We ran PBEsol on NbNi₃ (Pm-3n) and found that its lowest Γ-point phonon frequency excluding acoustic modes (imaginary reported as negative) is 80.12 cm^-1.
We ran r2SCAN on Mn₃Si (Fm-3m) and found that its DOS near EF (about ±0.2 eV) is 0.438 states/eV per atom, its mean carrier speed at the Fermi energy is 2.918 10⁵ m/s, its degree of spin polarisation around EF is -90.77 % and its maximum atom-resolved spin moment is 1.652 Bohr magnetons. When it is measured, the ordered moment is 0.19 μB (single crystal, for Mn, single-crystal neutron diffraction).
We ran PET-OMAD-S (machine-learned potential) on W₂Nb (Cmcm) (biaxially strained by +2.4% in the (100) plane, cell otherwise fixed) and found that its lowest Γ-point phonon frequency excluding acoustic modes (imaginary reported as negative) is 113.8 cm^-1.
We ran SevenNet-l3i5 (machine-learned potential) on ordered AgCd₀.₅Zn₁.₅Al₀.₅Ga₀.₅S₄ (P1) and found that its G_VRH is 21.30 GPa, its isotropic Young's modulus in the Voigt–Reuss–Hill (VRH) scheme is 57.40 GPa, its highest Γ-point phonon frequency of the simulation cell is 410.9 cm^-1, its isotropic Poisson ratio (VRH) is 0.347, its aggregate compressional wave velocity VP is 4.670 km s⁻¹ and its speed of sound (shear waves, polycrystal) is 2.258 km s⁻¹.
When YAgGe (P6₃mc) is calculated with PBEsol, the lowest Γ-point phonon frequency excluding acoustic modes (imaginary reported as negative) is 91.88 cm^-1.
We ran r2SCAN on LaLuNb₂O₈ (Cm) and found that its direction-averaged hole mass mh (harmonic mean) is 3.029 mₑ, its highest Γ-point phonon frequency of the simulation cell is 862.6 cm^-1 and its LaNbO₄–LuNbO₄ mixing energy (Cmc21 endmembers as reference) is 10.70 meV atom⁻¹.
When InGa6P5As2 (R3m) (-2.25% uniaxial strain along [11-20], other dimensions held) is calculated with PET-OMat-S (machine-learned potential) (remark: without LO-TO splitting), the highest-frequency Γ mode without LO–TO splitting is 369 cm^-1.
When Ga₄SiO₈ (C2/m) (biaxially strained by +4.5% in the (001) plane, cell otherwise fixed) is calculated with HISS, the theoretical Eg is 4.88 eV.
When InSbS₄ (P2/m) is calculated with LDA, the theoretical Eg is 0.17 eV.
We ran HSE06 on cubic Cu₃N (biaxially strained by +2.25% in the (001) plane, cell otherwise fixed) (remark: without LO-TO splitting) and found that its highest-frequency Γ mode without LO–TO splitting is 666 cm^-1. When Cu3N (cubic anti-ReO3, Pm-3m) is measured, the highest zone-centre phonon is 629.1 cm⁻¹ (film, FTIR reflectivity and transmissivity).
When BeNaAgSiSe₄ (I-4) is calculated with r2SCAN, the conduction-band effective mass is 0.19 mₑ.
When RbCrF₆ (R-3) is calculated with LDA (remark: doubtful: it includes the strain energy of another functional's geometry), the formation energy per atom is -2.66 eV atom⁻¹.